SrEuSi2Ge2 (Imm2, orthorhombic) by PBEsol => V/N 22.2 A^3/atom
altaite (lead monotelluride) by MACE-MPA-0 (machine-learned potential) => V/N 35.4 A^3/atom [experiment: volume = 33.36 Å³/atom (120 K, diffraction)]
PdCo2 (P-3m1, trigonal) by MACE-MPA-0 (machine-learned potential) => V/N 12.7 A^3/atom
W3Au (Fm-3m) by PET-OMat-S (machine-learned potential) => V/N 16.6 A^3/atom
zinc-blende gallium monoarsenide (F-43m, cubic) by r2SCAN => V/N 22.9 A^3/atom [experiment: volume = 22.59 Å³/atom (diffraction)]
KInTe2 (I4/mcm, tetragonal) by AM05 => V/N 34.9 A^3/atom [experiment: volume = 33.53 Å³/atom (diffraction)]
zinc-blende AlAs (F-43m) by PBE => V/N 23.6 A^3/atom [experiment: volume = 22.67 Å³/atom (diffraction)]
FeWCoNi (Cmme) by PBEsol => V/N 11.5 A^3/atom
BaSr2Sn3O9 (P-3m1, trigonal) by r2SCAN => V/N 13.7 A^3/atom
Hf4ZrSe10 (C2/m, monoclinic) by MACE-MPA-0+D3(BJ) (machine-learned potential) => V/N 24.0 A^3/atom
ZnCd3S4 (P-43m, cubic) by Stillinger-Weber (force field) => V/N 23.5 A^3/atom
KRb3Pd6Te8 (C2) by PBE => V/N 32.8 A^3/atom